Simulation summary

[DFT (r2SCAN)] K4InBrCl4 (Cm), +2.4% biaxial strain in the (001) plane: lattice constant a = 14.58 Å, lattice constant b = 6.527 Å, lattice constant c = 10.19 Å, density = 2.456 g/cm³, mean distance to the nearest neighbour = 3.151 Å, shortest distance from In to its first shell of neighbours = 3.183 Å
[DFT (r2SCAN)] AgSnBi2Te4 (P2/m), at 4 GPa: lattice constant a = 7.494 Å, lattice constant b = 4.351 Å, lattice constant c = 7.564 Å, density = 8.234 g/cm³, mean distance to the nearest neighbour = 3.027 Å, shortest distance from Bi to its first shell of neighbours = 3.100 Å
[DFT (r2SCAN)] cubic Rb3SbBr6 (Fm-3m), at 1.5 GPa: lattice constant a = 11.65 Å, density = 3.604 g/cm³, mean distance to the nearest neighbour = 3.056 Å, shortest distance from Br to its first shell of neighbours = 2.748 Å, longest distance from Br to its first shell of neighbours = 2.748 Å, change in volume = -8.030 %
[DFT (r2SCAN)] hexagonal ReUB3 (P63/mmc), +1.6% uniaxial strain along [11-20]: lattice constant a = 5.071 Å, lattice constant c = 5.081 Å, density = 13.28 g/cm³, mean distance to the nearest neighbour = 2.013 Å, shortest distance from B to its first shell of neighbours = 1.728 Å, longest distance from B to its first shell of neighbours = 1.738 Å; vs measured: unstrained ReUB3 (P63/mmc): a = 5.083, c = 5.095 Å (diffraction)
[r2SCAN+rVV10] TlH2N (P21/m), +1% biaxial strain in the (001) plane (remark: doubtful: a label or description may not fit the structure that was computed): lattice constant a = 5.587 Å, lattice constant c = 5.591 Å, density = 6.840 g/cm³, strain normal to the (001) plane = -0.364 %
[DFT (r2SCAN)] CsIO3 (R3m), -0.8% biaxial strain in the (0001) plane: lattice constant a = 6.568 Å, lattice constant c = 8.131 Å, density = 5.047 g/cm³, strain normal to the (0001) plane = 0.531 %; vs measured: unstrained CsIO3 (R3m): a = 6.605 Å; unstrained CsIO3 (cubic, Pm-3m): density = 4.85 g/cm³
[DFT (r2SCAN)] tetragonal PtIr2Zr (P4/mmm): lattice constant a = 4.003 Å, lattice constant c = 3.921 Å, density = 17.72 g/cm³, mean distance to the nearest neighbour = 2.802 Å
[DFT (PBEsol)] monoclinic Ni10Pd4CoFe (C2/m), -0.5% uniaxial strain along [010]: lattice constant a = 5.538 Å, lattice constant b = 14.92 Å, lattice constant c = 5.110 Å, density = 9.982 g/cm³, mean distance to the nearest neighbour = 2.450 Å, shortest distance from Ni to its first shell of neighbours = 2.419 Å
[DFT (r2SCAN)] monoclinic ordered GeS0.75Te0.25 (C2/m): lattice constant a = 13.17 Å, lattice constant b = 3.919 Å, lattice constant c = 6.735 Å, density = 4.968 g/cm³, mean distance to the nearest neighbour = 2.639 Å, β of the conventional cell = 98.44 °
[DFT (PBEsol)] Mn3FeB3C (Pm), +1.6% biaxial strain in the (001) plane: lattice constant a = 4.059 Å, lattice constant b = 2.932 Å, lattice constant c = 5.345 Å, density = 6.921 g/cm³, mean distance to the nearest neighbour = 1.936 Å, shortest distance from B to its first shell of neighbours = 1.743 Å
[DFT (r2SCAN)] Ti5Al2C3 (R-3m), +2% biaxial strain in the (11-20) plane: lattice constant a = 3.104 Å, lattice constant c = 49.49 Å, density = 4.028 g/cm³, mean distance to the nearest neighbour = 2.270 Å, shortest distance from Ti to its first shell of neighbours = 2.072 Å, longest distance from Ti to its first shell of neighbours = 2.231 Å; vs measured: unstrained Ti5Al2C3 (R-3m): a = 3.064, c = 48.23 Å (powder, X-ray diffraction)
[DFT (r2SCAN)] Mg2Ta2O7 (C2/m): lattice constant a = 6.553 Å, lattice constant b = 8.749 Å, lattice constant c = 5.295 Å, density = 5.831 g/cm³, mean distance to the nearest neighbour = 1.894 Å, β of the conventional cell = 101.4 °
[DFT (r2SCAN)] monoclinic MnBSi (P21/m): lattice constant a = 4.022 Å, lattice constant b = 2.873 Å, lattice constant c = 5.172 Å, density = 5.309 g/cm³, mean distance to the nearest neighbour = 1.991 Å, β of the conventional cell = 100.8 °
[r2SCAN+rVV10] triclinic C4H12F4O2S2Ge2 (P-1), at 4.5 GPa: lattice constant a = 4.935 Å, lattice constant b = 7.335 Å, lattice constant c = 7.128 Å, density = 2.697 g/cm³, mean distance to the nearest neighbour = 1.327 Å, mean distance from the Ge site to its 5 nearest neighbours = 2.207 Å
[DFT (r2SCAN)] TiHf2TaSi4 (Pmmm): lattice constant a = 3.721 Å, lattice constant b = 4.624 Å, lattice constant c = 7.537 Å, density = 8.938 g/cm³, mean distance to the nearest neighbour = 2.622 Å
[DFT (r2SCAN)] rhombohedral Al2Co3Mo3 (R32): lattice constant a = 6.957 Å, lattice constant c = 7.577 Å, density = 8.135 g/cm³, mean distance to the nearest neighbour = 2.428 Å
[DFT (r2SCAN)] Pb5Ge2Sn3 (Imm2), +1% biaxial strain in the (010) plane: lattice constant a = 4.669 Å, lattice constant b = 4.612 Å, lattice constant c = 33.71 Å, density = 7.032 g/cm³, mean distance to the nearest neighbour = 2.829 Å, shortest distance from Sn to its first shell of neighbours = 2.740 Å
[r2SCAN+D3(BJ)] C6H6In2F2O4 (P-1), at 1 GPa: lattice constant a = 5.190 Å, lattice constant b = 5.217 Å, lattice constant c = 7.804 Å, density = 3.331 g/cm³, mean distance to the nearest neighbour = 1.227 Å, shortest distance from C to its first shell of neighbours = 1.084 Å
[DFT (PBEsol)] tetragonal uranium diantimonide (P4/nmm): lattice constant a = 4.254 Å, lattice constant c = 8.511 Å, density = 10.39 g/cm³, mean distance to the nearest neighbour = 3.050 Å, shortest distance from U to its first shell of neighbours = 3.071 Å, longest distance from U to its first shell of neighbours = 3.208 Å; vs measured: a = 4.27, c = 8.75 Å (Fe2As type, x-ray diffraction), density = 10.04 g/cm³ (tetragonal)
[DFT (r2SCAN)] trigonal Ti6O (P-31c): lattice constant a = 5.109 Å, lattice constant c = 9.462 Å, density = 4.707 g/cm³, mean distance to the nearest neighbour = 2.091 Å, shortest distance from O to its first shell of neighbours = 2.091 Å, longest distance from O to its first shell of neighbours = 2.091 Å; vs measured: a = 5.14, c = 9.48 Å (diffraction)
[DFT (PBEsol)] monoclinic InB3N4 (Cm): lattice constant a = 6.601 Å, lattice constant b = 2.631 Å, lattice constant c = 9.631 Å, density = 4.131 g/cm³, mean distance to the nearest neighbour = 1.540 Å, β of the conventional cell = 102.2 °
[DFT (PBEsol)] monoclinic triiron tetraselenide (C2/m), -3% uniaxial strain along [100]: lattice constant a = 11.43 Å, lattice constant b = 3.500 Å, lattice constant c = 5.941 Å, density = 7.684 g/cm³, mean distance to the nearest neighbour = 2.345 Å, shortest distance from Fe to its first shell of neighbours = 2.318 Å; vs measured: Fe3Se4 (C2/m): b = 3.532 Å (powder, diffraction, on the paper's own axes); unstrained Fe3Se4 (monoclinic, pseudo NiAs type, C2/m): density = 6.52 g/cm³ (powder, 293 K, X-ray density from cell, neutron diffraction)
[DFT (PBEsol)] tetragonal GdSH (P4/nmm), at 2 GPa: lattice constant a = 3.751 Å, lattice constant c = 6.343 Å, density = 7.082 g/cm³, mean distance to the nearest neighbour = 2.466 Å, shortest distance from S to its first shell of neighbours = 2.770 Å, longest distance from S to its first shell of neighbours = 2.855 Å
[DFT (r2SCAN)] ZrTiZnGa (I-4m2): lattice constant a = 4.179 Å, lattice constant c = 7.754 Å, density = 6.726 g/cm³, mean distance to the nearest neighbour = 2.850 Å, shortest distance from Ga to its first shell of neighbours = 2.850 Å, longest distance from Ga to its first shell of neighbours = 2.955 Å
[DFT (r2SCAN)] triclinic Al12NiCo (P-1), +2.4% uniaxial strain along [001]: lattice constant a = 5.327 Å, lattice constant b = 5.445 Å, lattice constant c = 8.316 Å, density = 3.453 g/cm³, mean distance to the nearest neighbour = 2.525 Å, shortest distance from Al to its first shell of neighbours = 2.439 Å
[HSE06+D3] monoclinic Al3In3Se2Te4 (Cm): lattice constant a = 18.88 Å, lattice constant b = 4.053 Å, lattice constant c = 10.59 Å, density = 4.671 g/cm³, mean distance to the nearest neighbour = 2.628 Å, β of the conventional cell = 106.3 °
[DFT (PBEsol)] chalcopyrite cadmium germanium diarsenide, -0.75% biaxial strain in the (110) plane: lattice constant a = 5.935 Å, lattice constant c = 11.24 Å, density = 5.616 g/cm³, mean distance to the nearest neighbour = 2.483 Å, shortest distance from As to its first shell of neighbours = 2.441 Å, longest distance from As to its first shell of neighbours = 2.617 Å; vs measured: unstrained CdGeAs2 (I-42d): density = 5.6 g/cm³ (crystalline state); unstrained CdGeAs2 (chalcopyrite, I-42d): a = 5.943, c = 11.217 Å (298 K)
[DFT (r2SCAN)] orthorhombic SnSc2Sb (Cmcm): lattice constant a = 4.239 Å, lattice constant b = 22.56 Å, lattice constant c = 4.127 Å, density = 5.560 g/cm³, mean distance to the nearest neighbour = 2.892 Å
[DFT (r2SCAN)] tetragonal PdNi11V2Ca2 (I4/mmm), at 2 GPa: lattice constant a = 5.227 Å, lattice constant c = 14.55 Å, density = 7.800 g/cm³, mean distance to the nearest neighbour = 2.490 Å, shortest distance from V to its first shell of neighbours = 2.474 Å, longest distance from V to its first shell of neighbours = 2.614 Å
[DFT (r2SCAN)] hexagonal Bi2Si3O9 (P63/m): lattice constant a = 6.835 Å, lattice constant c = 9.519 Å, density = 5.572 g/cm³, mean distance to the nearest neighbour = 1.696 Å, shortest distance from Bi to its first shell of neighbours = 2.156 Å, longest distance from Bi to its first shell of neighbours = 2.156 Å
[DFT (r2SCAN)] tetragonal Ga7N5P2 (I-4m2): lattice constant a = 3.396 Å, lattice constant c = 33.05 Å, density = 5.405 g/cm³, mean distance to the nearest neighbour = 2.036 Å, shortest distance from P to its first shell of neighbours = 2.262 Å, longest distance from P to its first shell of neighbours = 2.262 Å
[r2SCAN+D3(BJ)] monoclinic PtZrSe3Te (Cm), at 1 GPa: lattice constant a = 13.99 Å, lattice constant b = 3.733 Å, lattice constant c = 6.254 Å, density = 7.348 g/cm³, mean distance to the nearest neighbour = 2.577 Å, shortest distance from Se to its first shell of neighbours = 2.528 Å